Calculated properties

With hybrid DFT (HSE06), we obtain for NiHf6As2 (space group No. 189) an E_form of -0.74 eV/atom.
In experiments on SrPbO3 (Pnma), the formation enthalpy is -949.4 kJ/mol (powder, 298.15 K, isoperibol solution calorimetry in 6M HCl). Calculations on SrPbO3 (strontium plumbate) (space group No. 74) with MACE-MPA-0 (machine-learned potential) yield an E_form of -1.88 eV/atom.
Calculations on Sn3CdZn2Sr3Ba3 (space group No. 44) with r²SCAN+D3(BJ) yield an E_form of -0.56 eV/atom.
Calculations on IrNi5 (space group No. 123) with DFT-PBEsol yield an E_form of 0.05 eV/atom.
Calculations on NbW2Ge2Si4 (space group Fmm2) with vdW-DF3-opt1 yield an E_form of -0.26 eV/atom.
With WC, we obtain for Sc2Se3 (scandium(III) selenide) (space group No. 148) (remark: doubtful: it includes the strain energy of another functional's geometry) an E_form of -1.71 eV/atom.
Calculations on ordered Mg0.625Cd0.375 (space group No. 65) with DFT-PBEsol yield an E_form of -0.09 eV/atom.
Calculations on Al2Fe2Y (space group No. 139) with hybrid DFT (HSE06) (remark: doubtful: it relaxed to a cell whose proportions differ from the given one's by over 8%) yield an E_form of -0.06 eV/atom.
With MACE-MPA-0 (machine-learned potential), we obtain for Ir5Ni2Ge4 (space group P3m1) an E_form of -0.08 eV/atom.
Calculations on Cs2LiRuC6N6 (space group Fm-3m) with DFT-PBEsol yield an E_form of -0.11 eV/atom.
Calculations on CdAg6Mg5 (space group No. 71) with hybrid DFT (HSE06) yield an E_form of -0.21 eV/atom.
Calculations on Ag2AuIn4 (space group C2/m) with DFT (r2SCAN) yield an E_form of -0.10 eV/atom.